Compound, Space group, System, Theory, Theoretical electronic band gap [eV], expt.
zinc-blende boron phosphide, -, -, PBE+D3, 1.22, band gap = 2.0 eV (300 K)
ordered Zr0.5Hf0.5O2, P2/c, using the ZrTiO4 cell parameters, AM05, 4.40, -
ordered HfSn0.5Si0.5O4, Imm2, -, HSE06@PBE, 4.37, -
ordered Sn1.5Ge0.5SiN4, Pm, (001) plane strained biaxially by +1%, revPBE, 1.32, -
double perovskite Ba2ScSbO6, -, -, r²SCAN0, 6.18, "band gap = 4.2 eV (powder, diffuse reflectance)"
manganese bromide, C2/m, -, rev-vdW-DF2, 1.49, "MnBr2 (P-3m1): band gap = 4.4 eV (film, 1 layer, 1.7 K, scanning tunnelling spectroscopy)"
WMo2Si6, C222, -1.5% strain applied along the [010] axis, DFT (LDA), 0.00, -
In3P2As, Cm, -3% biaxial strain in the (001) plane, DFT (PBEsol), 0.19, -
Ba2Hf2Se3Te3, P-6m2, at 1 GPa, MS2, 0.00, -
HfVO4, P4/mmm, using the HfZrO4 cell parameters, DFT (PBE), 0.00, -
wurtzite GaN, P63mc, -, GW (G0W0 from PBE), 3.13, "band gap = 3.4 eV (wurtzite, at Γ)"
NbWS2Se2, Pm, -1.5% strain applied along the [010] axis, GFN1-xTB (tight binding), 0.00, -
TiNiGe, Pnma, (010) plane strained biaxially by +1.2%, BLYP, 0.00, -
bismuth antimonate, Cmmm, (001) plane strained biaxially by -1.6%, HSE06@PBE, 1.79, -
B3P2As, Imm2, -, HSE06@PBE, 1.83, -
RuCo2Cu, Cm, +3% biaxial strain in the (100) plane, DFT (r2SCAN), 0.00, -